* Fe2O9Se3 in P63/m, under uniaxial strain of +3% in the [0001] direction, other dimensions fixed: LDA+U (remark: not the ground state) largest local magnetic moment (spin contribution) 4.106 μB
* EuP12Ru4 in Im-3: PBE+U largest local magnetic moment (spin contribution) 6.630 μB
* K3NaMn2F8 in P-3m1: DFT (r2SCAN) largest local magnetic moment (spin contribution) 4.530 μB
* AlBi2O6Ru in Fm-3m: DFT (PBEsol) (remark: doubtful) largest local magnetic moment (spin contribution) 0.410 μB
* CrNaO2 in C2/m: revTPSS largest local magnetic moment (spin contribution) 2.729 μB
* RbLi7Mn2O6 in C2/m: DFT (r2SCAN) largest local magnetic moment (spin contribution) 4.300 μB
* Cs2Ni4O7 in P-31m: PBE+U largest local magnetic moment (spin contribution) 1.990 μB
* Ag2F8Li3Mn in Cm: DFT (r2SCAN) largest local magnetic moment (spin contribution) 3.760 μB
* CoCu3 in Cmmm, +3% isotropic strain within the (001) plane: DFT (PBEsol) largest local magnetic moment (spin contribution) 1.393 μB, strain energy per atom 19.36 meV per atom, average in-plane stress (tensile positive) 9.182 GPa
* AgEuO2 in R-3m: DFT (r2SCAN) largest local magnetic moment (spin contribution) 5.925 μB
* FeO4V-II: DFT (PBEsol) largest local magnetic moment (spin contribution) 3.785 μB; vs expt.: FeO4V (P-1): ordered moment = 4.51 μB (for Fe, the largest of three sites, along the ellipse's major axis, at 2 K, by neutron diffraction)
* CoF10Sr2Zn2 in C2/m: DFT (r2SCAN) largest local magnetic moment (spin contribution) 2.760 μB
* KMn4Sn2 in I4/mcm: DFT (PBE) largest local magnetic moment (spin contribution) 2.250 μB
* NaMnO2 in P-1: DFT (r2SCAN) largest local magnetic moment (spin contribution) 3.631 μB; vs expt.: ordered moment = 2.92 μB (for Mn, neutron powder diffraction)
* CuFeO6Zr2 in R3: LDA+U largest local magnetic moment (spin contribution) 4.311 μB
* Ba4Co2O9Sb2 in Fmmm: DFT (r2SCAN) largest local magnetic moment (spin contribution) 2.220 μB